| formula | space group | system | functional | remark | result | measured |
|---|---|---|---|---|---|---|
| TaTiN2 | P4/mmm | +1.6% (001) biaxial strain | LDA | - | N(E) within ~0.2 eV of E_F 0.427 states/eV per atom; average v_F 8.596 10⁵ m/s; half-trace of the in-plane stress tensor (compression negative) 12.62 GPa | - |
| Ru3PtNi3Ge4 | P3m1 | -0.75% (0001) biaxial strain | RPBE | - | N(E) within ~0.4 eV of E_F 0.711 states/eV per atom | - |
| lead metaniobate (PbNb2O6) | R3 | - | PBE | - | a-axis length 10.63 angstrom; c lattice constant 11.81 angstrom; crystallographic density D_x 6.327 g/cc; avg. NN distance r_NN 1.972 angstrom | PbNb2O6 (phase not stated): density 6.6 g/cm³ (298 K) |
| BaPbSn2S4 | C2/m | +1.5% (010) biaxial strain | PBE | - | strain energy E_s 2.259 meV/atom; half-trace of the in-plane stress tensor (compression negative) 0.899 GPa | - |
| Pb3Si | P-4m2 | - | SevenNet-0 (machine-learned potential) | doubtful: it relaxed to a cell whose proportions differ from the given one's by over 8% | incompressibility 28 GPa | - |
| Ba3ZrTi2O9 | P4mm | -1.2% uniaxial strain along [100] | rev-vdW-DF2 | - | calculated energy gap 1.87 eV | - |
| SnPt3Se8 | - | two-dimensional crystal | GFN1-xTB (tight binding) | - | calculated energy gap 1.02 eV | - |
| NbRhCo2 | P4/mmm | - | PBEsol | - | (ρλ)_ab 9.263 10⁻¹⁶ Ω m²; (ρλ)_c 8.597 10⁻¹⁶ Ω m² | - |
| Ti3Hf2C2N3 | R3m | -1.2% (0001) biaxial strain | PBE | - | cell volume per atom 10.6 Å^3/atom | - |
| ordered Sn0.75Ge0.25O2 | Cmmm | - | r2SCAN | - | cell volume per atom 11.4 Å^3/atom | - |
| Nb | Im-3m | - | WC | - | incompressibility 182 GPa | bulk modulus 170 GPa (polycrystal, 293 K) |
| Zn6Te5O | P31m | - | r2SCAN | - | cell volume per atom 25.0 Å^3/atom | - |
| La2Mn5C4 | Fmmm | - | PBE | - | a-axis length 4.981 angstrom; b-axis lattice constant 10.10 angstrom; c lattice constant 10.42 angstrom | - |
| YW6P4Cl4 | P-1 | - | PET-MAD-S 1.6 (machine-learned potential) | without LO-TO splitting | highest phonon wavenumber at q = 0 (without LO–TO splitting) 403 1/cm | - |
| HfNi2Sb | P63/mmc | - | r2SCAN | doubtful: it includes the strain energy of another functional's geometry | ΔH_f -0.55 eV/atom | - |
| SbNbO4 | Cmmm | - | r2SCAN | - | hole effective mass (harmonic mean over directions) 0.830 m_e | - |
| ordered Sn0.5Ge2.5N4 | Pm | -2.4% (001) biaxial strain | HSEsol | - | calculated smallest valence-to-conduction band gap at the same k-point 3.113 eV | - |
| ordered Cd0.5Zn0.5Se | R3m | +1.5% (0001) biaxial strain | HSE06@PBE | - | calculated smallest valence-to-conduction band gap at the same k-point 1.574 eV | unstrained Cd0.5Zn0.5Se (alloy, F-43m): band gap 2.1 eV (experimental value quoted from Adachi's 2009 compilation) |
| zinc-blende aluminum phosphide | - | - | PBE+D3 | - | ΔH_f -0.67 eV/atom | formation enthalpy -160 kJ/mol (298 K, thermochemical tables) |
| LiLaMo2O8 | I-4 | P = 8 GPa | PBEsol | - | a-axis length 5.137 angstrom; c lattice constant 10.84 angstrom; crystallographic density D_x 5.409 g/cc; avg. NN distance r_NN 1.871 angstrom; d_min(O–first shell) 1.772 angstrom; distance from O to its farthest first-shell neighbor 1.780 angstrom | - |
| fcc La | Fm-3m | - | r2SCAN | - | N(E) within ~0.2 eV of E_F 1.852 states/eV per atom; average v_F 4.080 10⁵ m/s; ΔE vs. HCP -20.89 meV/atom | - |
| ScGeSbTe4 | I-4m2 | biaxially strained by +1.5% in the (001) plane, cell otherwise fixed | PBE | - | avg. NN distance r_NN 2.980 angstrom; d_min(Sc–first shell) 2.899 angstrom; distance from Sc to its farthest first-shell neighbor 3.062 angstrom | - |
| MnFeP2 | Pmn21 | - | PBEsol | - | magnetization M 0.22 μ_B/atom | - |
| CsS2O6 | R-3m | - | MACE-MPA-0 (machine-learned potential) | - | ΔH_f -0.72 eV/atom | - |
| Be3MnAu3Hg | R3 | - | PBEsol | - | a-axis length 7.081 angstrom; c lattice constant 7.729 angstrom; crystallographic density D_x 12.96 g/cc; avg. NN distance r_NN 2.437 angstrom | - |
| CoFe3 | P4/mmm | -1.5% biaxial strain in the (001) plane | MACE-MPA-0 (machine-learned potential) | - | cell volume per atom 11.6 Å^3/atom | - |
| LiGa3 | Pm-3m | - | r2SCAN | - | N(E) within ~0.2 eV of E_F 0.302 states/eV per atom | - |
| ordered PbMgSe0.5Te1.5 | Pmmm | - | PBE | - | N(E) within ~0.2 eV of E_F 0.069 states/eV per atom | - |
| Sc2Ta2Al3GaSi4 | C2 | -2% biaxial strain in the (001) plane | PBE | - | calculated energy gap 0.00 eV | - |
| TaMoN2 | P4/mmm | - | PBEsol | doubtful | average v_F 5.788 10⁵ m/s | - |
| Sb2Se2Te | R-3m | - | PBE+D3 | - | wavenumber of the lowest-lying optical phonon at the Brillouin zone centre (negative if imaginary) 56.05 1/cm | - |
| TaWMoP3 | P3m1 | - | PBE | - | N(E) within ~0.2 eV of E_F 0.449 states/eV per atom | - |